{"compound": "Ba₂HfO₆Zr", "space_group": "P4/mmm, tetragonal", "system": "[110] axis strained uniaxially by -0.5%", "method": "PBEsol", "remark": "without LO-TO splitting", "highest phonon wavenumber at q = 0 (without LO–TO splitting) [cm⁻¹]": 732}
{"compound": "wurtzite cadmium sulphide", "system": "[112̄0], [0001] shear strain component = +4.5%", "method": "Stillinger-Weber (force field)", "remark": "without LO-TO splitting", "highest phonon wavenumber at q = 0 (without LO–TO splitting) [cm⁻¹]": 386, "measured": "CdS (F-43m): highest zone-centre phonon 246 cm⁻¹ (film, 4.1 nm, 100 K, in situ resonant Raman)"}